compound; symmetry; system; method; remark; result; measured
Al₃NPAs; P3m1; uniaxial strain ε = -1.5% along [0001]; vdW-DF-cx; -; calculated band-gap energy 0.00 eV; -
KAlF4; I-4m2; -; r2SCAN; -; formation energy from the elements -3.53 eV atom⁻¹; -
ordered Ba₀.₅Ca₀.₅ZrO₃; I-42m; -; LDA; -; harmonic mean of the directional hole effective masses 1.226 m₀; -
InGa2AlSb4; R3m; -; PBEsol; -; frequency of the lowest Γ-point optical mode (negative values denote imaginary frequencies) 30.08 1/cm; -
Cr₂OSeBr₂; Pmm2; -; rev-vdW-DF2; -; "lattice parameter a 3.372 Å; b 4.800 Å; c 7.635 Å; volumetric mass density 4.820 g cm⁻³; average nearest-neighbor distance 2.316 Å"; -
PbCdI₄; P3m1; +3.6% (0001) biaxial strain, out-of-plane dimension fixed; HSEsol; doubtful: the step to a band edge, which was taken from another method's bands, may not hold here; calculated band-gap energy 2.92 eV; -
RbCuVN₂; P-4m2; -; PET-OMat-S (machine-learned potential); without LO-TO splitting; ω_max(Γ) 520 1/cm; -
thallium bismuth diselenide; R-3m; 3 GPa; r2SCAN; -; m.p. 1214 K; TlBiSe2 (R-3m) at ambient pressure: melting point 993 K
ordered Cs₀.₅Li₀.₅Te; P6₃/mmc; 1.5 GPa; SevenNet-0+D3(BJ) (machine-learned potential); doubtful: it relaxed to a cell whose proportions differ from the given one's by over 8%; average volume per atom 33.9 Å³/atom; -
Ba3Ca3InBiO2; P-4m2; -; revPBE+D3(BJ); -; average volume per atom 28.1 Å³/atom; -
Cd₆S₅Se; P-4m2; -; PBE+D3(BJ); -; "second-order elastic constant C13 51.97 GPa; second-order elastic constant C33 67.95 GPa; second-order elastic constant C44 22.85 GPa; ν_VRH 0.378; polycrystalline P-wave velocity 3.995 km/s; transverse acoustic velocity v_T in polycrystalline form 1.770 km/s"; -
BaFe₂HfO₆; P4/mmm; in the BaAl₂HfO₆ lattice; PBE; -; net spin moment 0.42 μ_B/atom; -
smithsonite (zinc(II) carbonate); -; -3.6% strain along [0001], no Poisson relaxation; AM05; -; "E_strained − E_unstrained 5.883 meV per atom; uniaxial stress σ (positive in tension) -5.665 GPa"; -
LuYTa2O8; P2; -; PBEsol; -; calculated direct band gap 4.348 eV; -
PtCo₃SnS₂; R-3m; +1.6% strain along [0001], no Poisson relaxation; PBEsol; -; net spin moment 0.40 μ_B/atom; -
ordered VS₁.₇₅Se₀.₂₅; R3m; in the Hf₄S₇Se lattice; PBE; -; net spin moment 0.33 μ_B/atom; -
wurtzite zinc monoselenide; P6₃mc; -; PBE0; -; calculated direct band gap 2.837 eV; band gap 2.8 eV (wurtzite, 0 K, direct)
PbSnAs₂; -; freestanding sheet; HSE06; -; calculated direct band gap 1.455 eV; -
InScAlN₃; P3m1; -; PBE0; -; calculated band-gap energy 3.09 eV; -
Sb₂RuFeO₆; C2/m; -; LDA (VWN); -; net spin moment 0.42 μ_B/atom; -
NaBaTiBiO6; F-43m; +1% uniaxial strain along [001]; PBE; -; "volumetric mass density 6.187 g cm⁻³; average nearest-neighbor distance 2.176 Å; shortest O–neighbor distance in the first coordination shell 1.973 Å; longest O bond length in the first coordination shell 2.127 Å; average strain perpendicular to the loading direction -0.213 %"; -
GeSi₃C₃Sn; P3m1; 9 GPa; r2SCAN; -; average volume per atom 13.3 Å³/atom; -
Co₂Ni₁₁In₉; C2/m; -; PBE; -; formation energy from the elements -0.06 eV atom⁻¹; -
copper iron tin selenide; I-42m; -; MS2; -; net spin moment 0.48 μ_B/atom; -